Calculated properties

At the HISS level, orthorhombic CdCo6Cu2Si3 (space group Cmmm) (remark: doubtful: a missing or small moment may come from starting with too little spin, or none) shows a DOS within ~0.4 eV of E_F of 0.253 states/eV per atom.

At the DFT-r2SCAN level, rhombohedral Co6Nb7 (space group R-3m) ([11-20] axis strained uniaxially by +1%) shows a mean transverse strain ε_trans of -0.258 %.

According to DFT-r2SCAN, trigonal Pb3SnTe6Zn2 (space group P3m1) (remark: doubtful: it includes the strain energy of another functional's geometry) has a heat of formation of -0.33 eV atom⁻¹.

At the DFT-r2SCAN level, cubic WZn7 (space group Fm-3m) shows a mean atomic volume of 14.3 Å³ per atom.

According to DFT-r2SCAN, cubic AlIrTaTc (space group P-43m) has a heat of formation of -0.79 eV atom⁻¹.

At the LC-ωPBE level, hexagonal O3Sc2 (space group P63/mmc) shows a stiffness matrix element C33 of 266.5 GPa, a stiffness matrix element C44 of 88.48 GPa, a Hill-averaged Poisson ratio of 0.316, a polycrystalline longitudinal elastic wave velocity v_l of 8.707 km s⁻¹, a polycrystalline transverse sound velocity of 4.519 km s⁻¹ and a Θ_D (elastic) of 654.5 K. In the lab, O3Sc2 (Ia-3) shows a Poisson's ratio of 0.288 (polycrystal, 99.8% dense, ultrasonic pulse-echo), a longitudinal speed of sound of 8.803 km/s (polycrystal, 99.8% dense, ultrasonic pulse-echo) and a transverse speed of sound of 4.8 km/s (at room temperature, by ultrasonic pulse-echo, on a polycrystal).

At the WC level, pyrochlore Lu2O7V2 (space group Fd-3m) (ferromagnetically ordered) shows a DOS within ~0.4 eV of E_F of 0.480 states/eV per atom, a degree of spin polarisation around E_F of 98.23 % and a largest atomic spin magnetic moment of 0.983 μ_B. Measurements on Lu2O7V2 (Fd-3m) find an ordered moment of 0.95 μB (powder, for V, 5 K, SQUID saturation moment per V).

At the DFT-r2SCAN level, rhombohedral AsInMnSe (space group R3m) (remark: not the ground state) shows a ρ_calc of 4.944 g/cm³, a mean distance to the closest neighbouring atom of 2.574 Å, a lattice constant a of 4.263 Å, a lattice constant c of 20.72 Å and an average of the 4 shortest interatomic distances from the Mn site of 2.578 Å.

At the optB88-vdW level, tetragonal AuCuInNi (space group P4222) shows a DOS within ~0.4 eV of E_F of 0.421 states/eV per atom.

According to EAM (force field), Mo2W3Ni (space group Amm2) (at 8 GPa) has a mean atomic volume of 14.9 Å³ per atom.

According to DFT-HSE06, tetragonal La2Nb2O9Sr (space group I4/mmm) has a heat of formation of -3.24 eV atom⁻¹.

At the SevenNet-0 (machine-learned potential) level, rhombohedral BiCoO (space group R-3m) shows a mean atomic volume of 17.7 Å³ per atom.

At the MACE-MPA-0 (machine-learned potential) level, tetragonal GaPd6W (space group P4/mmm) shows a B_0 of 181 GPa.

According to SevenNet-0 (machine-learned potential), tetragonal Ge2Mo5Ti (space group P-4m2) has a heat of formation of -0.41 eV atom⁻¹.

At the DFT-PBEsol level, Cd4SnSTe2Se2 (space group C2/m) shows a heat of formation of -0.38 eV atom⁻¹.

According to DFT-r2SCAN, tetragonal Co4Mn3Pd (space group P-4m2) (remark: doubtful: two programs disagree under PBEsol) has a lattice constant a of 3.669 Å and an average of the 12 shortest interatomic distances from the Pd site of 2.676 Å.

At the SCAN level, tetragonal Ba2O6PbZr (space group P4/mmm) (remark: doubtful) shows a directional harmonic mean hole mass ⟨1/m_h*⟩⁻¹ of 0.595 m₀.

At the DFT-HSE06 level, monoclinic ordered LaTa0.5Nb0.5O4 (space group C2) (under biaxial strain of +1.6% in the (100) plane) (remark: doubtful) shows an electron effective mass m* of 2.62 m₀.

According to r²SCAN0, orthorhombic Cu2HgS2Se2Si (space group Fmm2) has a mean atomic volume of 20.7 Å³ per atom.

According to SCAN, trigonal Al5As4InP2 (space group P3m1) ([1-100] axis strained uniaxially by +2%) has a mean atomic volume of 23.0 Å³ per atom.

According to DFT-PBEsol, orthorhombic CoFe5MnNi (space group Immm) ((001)-plane biaxial strain: +3%, cell clamped out of plane) has a DOS within ~0.2 eV of E_F of 1.097 states/eV per atom, a degree of spin polarisation around E_F of -14.22 %, a largest atomic spin magnetic moment of 2.534 μ_B and an avg. in-plane stress (+ = tension) of 11.24 GPa.

At the DFT (LDA) level, tetragonal BaBrLuTe2 (space group P4/mmm) shows an electron effective mass m* of 0.19 m₀.

According to SevenNet-l3i5 (machine-learned potential), rhombohedral F6InSb (space group R-3) has a stiffness matrix element C44 of 5.31 GPa, a Hill-averaged Poisson ratio of 0.324, a polycrystalline longitudinal elastic wave velocity v_l of 2.280 km s⁻¹, a polycrystalline transverse sound velocity of 1.163 km s⁻¹ and a Θ_D (elastic) of 150.2 K.

At the DFT-PBEsol level, orthorhombic GaIn4P6Sc (space group Pmm2) shows an electron effective mass m* of 0.16 m₀.

At the DFT-PBEsol level, orthorhombic NbRu6Si5 (space group Cmmm) shows a Θ_D (elastic) of 472.3 K.

At the DFT-r2SCAN level, 2H-NiO3Sr (under biaxial strain of +1.6% in the (11-20) plane) shows a strain energy per atom of 4.627 meV/atom and an avg. in-plane stress (+ = tension) of 3.803 GPa.

At the r²SCAN+rVV10 level, CSe2 (space group Cmce) (at 2 GPa) (remark: doubtful: it includes the strain energy of another functional's geometry) shows an enthalpy relative to the P42/mnm phase of -35.91 meV/atom.

At the DFT-PBEsol level, tetragonal IrLi2Mg (space group I4/mmm) (remark: doubtful) shows a lattice constant c of 7.938 Å.

According to DFT-HSE06, cubic Cd2Si (space group Fm-3m) has a heat of formation of 0.23 eV atom⁻¹.

At the DFT-PBEsol level, tetragonal CoPd2Zn (space group P4mm) shows a calculated band gap E_g of 0.00 eV.

At the DFT-r2SCAN level, orthorhombic ordered Sc0.25Al0.75N (space group Amm2) (Amm2-ordered) shows a median of the optical transition energies of 7.821 eV.

According to PBEsol+D3(BJ), monoclinic AuS (space group P21/c) has a heat of formation of -0.08 eV atom⁻¹.